Calculated properties

Compound & Space group & Case & measured & Theory & Remark & Result \\
\hline
O3-type sodium chromite & - & -3% uniaxial strain along [1-100], other dimensions held & - & LDA & not the ground state & computed electronic band gap 0.88 eV \\
trigonal ordered CdS$_{0.75}$Se$_{0.25}$ & P3m1 & - & - & GGA-PBEsol & - & enthalpy of formation -0.62 eV atom⁻¹ \\
MoGeSi & I4mm & +2% biaxial strain in the (001) plane, other dimensions held & - & GGA-PBEsol & - & average nearest-neighbour interatomic distance 2.629 Å; distance from silicon to the closest atom in its first coordination shell 2.612 Å; maximum first-shell Si–neighbour separation r$_{max}$ 2.736 Å \\
HfTa3O8 & Pmmm & on the lattice of HfV3O8 & - & r²SCAN & - & computed electronic band gap 0.00 eV \\
cubic ScN (scandium nitride) & Fm$\bar{3}$m & at 16 GPa & - & GGA-PBE & - & average DOS within approximately ±0.2 eV of the Fermi level 0.029 states/eV per atom \\
TaVC2 & P4/mmm & - & - & MACE-MPA-0 (machine-learned potential) & - & Hill shear modulus 191.3 GPa; Young's modulus E in the Hill approximation 481.5 GPa; c$_{11}$ 585.9 GPa; c$_{12}$ 271.3 GPa; c$_{13}$ 146.0 GPa; c$_{33}$ 691.0 GPa \\
cubic Cu (copper) & Fm$\bar{3}$m & - & volume 11.58 Å³/atom (diffraction) & GGA-PBE & - & volume per atom 12.0 Å³/atom \\
2H-tin disulfide & - & - & - & PET-OMAD-S+D3(BJ) (machine-learned potential) & - & c$_{44}$ 16.19 GPa; VRH Poisson's ratio 0.254 \\
YScN2 & P4/mmm & - & - & r²SCAN & doubtful & electron effective mass m* 0.22 mₑ \\
cubic KNbCl$_6$ (potassium hexachloroniobate(V)) & F$\bar{4}$3m & +0.8% biaxial strain in the (001) plane & - & LDA & - & volume per atom 26.9 Å³/atom \\
HfTaNbVO8 & Cmm2 & - & - & GGA-PBE & - & enthalpy of formation -2.82 eV atom⁻¹ \\
trigonal CCrHf & P3m1 & - & - & GGA-PBEsol & - & c-axis unscreened plasma energy 2.318 eV; (ρλ)_avg over directions 11.43 10⁻¹⁶ Ω m²; basal-plane ρλ 9.416 10⁻¹⁶ Ω m²; c-axis resistivity scaling figure of merit (ρ$_{0λ}$) 20.00 10⁻¹⁶ Ω m² \\
CdHgS2 & P3m1 & - & - & CHGNet 0.3.0 (machine-learned potential) & - & volume per atom 26.6 Å³/atom \\
GaS (gallium(II) sulfide) & - & ultrathin sheet & - & PBE+SOC & - & E$_{vac}$ − E$_{VBM}$ 6.27 eV \\
wurtzite gallium phosphide & P6$_3$mc & - & GaP (P63mc): band gap 2.19 eV (nanostructure, film, 10 K, photoluminescence excitation) & PBE+D3(BJ) & - & computed direct gap E$_g$,dir 1.371 eV \\
rhombohedral BaF$_2$I$_2$Pb & R$\bar{3}$m & - & - & GGA-PBE & - & computed direct gap E$_g$,dir 2.327 eV \\